Simulation summary

optB86b-vdW predicts that scandium aluminum oxide (ScAl3O6) [Cm] (remark: doubtful: it includes the strain energy of another functional's geometry) has a ΔH_f of -3.30 eV atom⁻¹. PW91 gives Li2O6PTa [R3] (remark: doubtful: it includes the strain energy of another functional's geometry) a ΔH_f of -2.32 eV atom⁻¹. MACE-MPA-0 (machine-learned potential) predicts that AsB4In2N5 [P3m1] (remark: doubtful: it includes the strain energy of another functional's geometry) has a ΔH_f of -0.23 eV atom⁻¹. PBEsol gives GeSiC2 [P3m1] (P3m1 order with 12% unlike pairs) a ΔH_f of 0.08 eV atom⁻¹. PBE gives N2SiZn [R3m] (remark: doubtful: it includes the strain energy of another functional's geometry) a ΔH_f of -0.46 eV atom⁻¹. SevenNet-0 (machine-learned potential) predicts that cobalt tin telluride (Co3Sn2Te2) [R-3m] has a ΔH_f of -0.12 eV atom⁻¹. LDA gives S2Se2TaW [P3m1] (remark: doubtful: it includes the strain energy of another functional's geometry) a ΔH_f of -0.91 eV atom⁻¹. PET-OMat-S (machine-learned potential) gives tantalum carbide (TaC) [P6_3/mmc] (NiAs-type input structure) a ΔH_f of -0.30 eV atom⁻¹. Experiment gives TaC (Fm-3m) a formation enthalpy of -144.1 kJ/mol (compiled thermochemical value). LDA gives BaOSSr [R3m] (remark: doubtful: it includes the strain energy of another functional's geometry) a ΔH_f of -2.46 eV atom⁻¹. MS2 predicts that Hf2O8SiZr [P2] has a ΔH_f of -3.38 eV atom⁻¹. r2SCAN predicts that TiCoCuAl intermetallic [Pmm2] has a ΔH_f of -0.16 eV atom⁻¹. PBEsol predicts that AlCu2IN2 [I-4m2] has a ΔH_f of -0.07 eV atom⁻¹.